Ga2TaNbO8 (space group P2)
functional: DFT-PBEsol
volume: 10.6 Å³/atom

TiHfMnIn2S6 (space group C2, no. 5)
functional: DFT-PBEsol
volume: 21.1 Å³/atom

InCuCoSc (space group F-43m, no. 216)
functional: DFT-PBEsol
volume: 15.1 Å³/atom

ordered Ba2CdAs1.5P0.5 (space group Cm, no. 8)
functional: DFT-r2SCAN
volume: 32.4 Å³/atom

GaY3Se4S2 (space group P1, no. 1)
functional: DFT-r2SCAN
volume: 25.1 Å³/atom

Cu2ScYO4 (space group P-3m1, no. 164)
functional: DFT-HSE06
volume: 14.1 Å³/atom

MoVS2Te2 (space group Cm, no. 8)
functional: rev-vdW-DF2
volume: 21.3 Å³/atom

Zn6S2Te3Se (space group P1, no. 1)
functional: Stillinger-Weber (force field)
volume: 24.6 Å³/atom

ordered Cs0.75Rb0.25BrF (space group Amm2, no. 38)
functional: DFT-r2SCAN
volume: 30.0 Å³/atom

Rb2KTa3O9 (space group P3m1)
functional: DFT (LDA)
volume: 12.7 Å³/atom

CsRb3Br4F4 (space group Amm2)
functional: PET-MAD-S 1.6 (machine-learned potential)
volume: 27.9 Å³/atom

corundum-type Ti2O3
functional: r2SCAN+D3(BJ)
volume: 10.2 Å³/atom
measured: volume = 10.53 Å³/atom (diffraction)

Al5Ag3 (space group Cm, no. 8)
functional: DFT-r2SCAN
volume: 16.3 Å³/atom

Pd3Ge4 (space group R-3m, no. 166)
functional: DFT-PBEsol
volume: 17.1 Å³/atom

Pt4Sn (space group Imma)
functional: PET-MAD-S 1.6 (machine-learned potential)
volume: 16.4 Å³/atom

Co3NiCu6 (space group C2)
functional: EAM (force field)
volume: 11.5 Å³/atom

ordered Hf1.5Ti2.5CN2 (space group P1, no. 1)
functional: DFT-PBEsol
volume: 11.8 Å³/atom

Al4Pt7Pd5 (space group Amm2, no. 38)
functional: DFT-PBEsol
volume: 14.4 Å³/atom

CrCuS2 (space group R3m, no. 160)
functional: SevenNet-l3i5 (machine-learned potential)
volume: 16.4 Å³/atom
measured: volume = 16.35 Å³/atom (300 K, diffraction)

ordered MoAs0.75P0.25 (space group Pm, no. 6)
functional: optPBE-vdW
volume: 16.3 Å³/atom

ordered Hf0.5Zr0.5Zn2 (space group Immm, no. 71)
functional: r2SCAN+SOC
volume: 16.7 Å³/atom

ordered Na0.25Li0.75H3Si2O6 (space group P1, no. 1)
functional: MACE-MPA-0 (machine-learned potential)
volume: 10.8 Å³/atom

SiTe (space group R-3m, no. 166)
functional: DFT (LDA)
volume: 24.1 Å³/atom

Pt (space group I4/mmm, no. 139)
functional: SevenNet-l3i5 (machine-learned potential)
volume: 16.0 Å³/atom
measured: Pt (Fm-3m): volume = 15.08 Å³/atom (diffraction)